Calculated properties

When β-GaCo (+1% biaxial strain in the (111) plane) is calculated with MACE-MPA-0 (machine-learned potential), the volume is 12.1 Å³ per atom. Experiment gives unstrained GaCo (Pm-3m) a volume of 11.92 Å³/atom (diffraction).
When trigonal Bi₂TiZr₃P₂ (space group P3m1) is calculated with HSE06 hybrid DFT, the volume is 20.8 Å³ per atom.
We ran r²SCAN+D3(BJ) on rhombohedral perovskite GaLaO₃ (+3.6% uniaxial strain along [1-100]) and found that its volume is 11.9 Å³ per atom. When unstrained GaLaO3 (R-3c) is measured, the volume is 11.91 Å³/atom (diffraction).
When PdSn2 (space group Fm-3m) is calculated with r2SCAN meta-GGA, the volume is 22.7 Å³ per atom. As measured, PdSn2 (I41/acd) has a volume of 21.37 Å³/atom (diffraction).
When SiGe (space group Fmmm) (at 2 GPa) is calculated with MS2, the volume is 22.1 Å³ per atom.
We ran DFT-LDA on rhombohedral Mo₃C₂P (space group R32) and found that its volume is 11.4 Å³ per atom.
When rock-salt BaO (space group Fm-3m) (-2.4% biaxial strain in the (001) plane) is calculated with SevenNet-l3i5 (machine-learned potential), the volume is 21.5 Å³ per atom.
When rhombohedral CdPb₃Se₃Te (space group R3m) is calculated with HSEsol, the volume is 27.8 Å³ per atom.
When tetragonal GaCu₃S₄ (space group I4̄2m) is calculated with r²SCAN+D3(BJ)-ATM+SOC, the volume is 17.7 Å³ per atom.
When tetragonal CuTaHf (space group P4/nmm) is calculated with PET-MAD-S 1.6 (machine-learned potential), the volume is 17.1 Å³ per atom.
We ran SevenNet-l3i5+D3(BJ) (machine-learned potential) on Ca2Cu4SeO3 (space group Cm) and found that its volume is 13.8 Å³ per atom.
When rhombohedral LuKTe₂ (space group R3̄m) is calculated with HSE06 hybrid DFT, the volume is 34.7 Å³ per atom.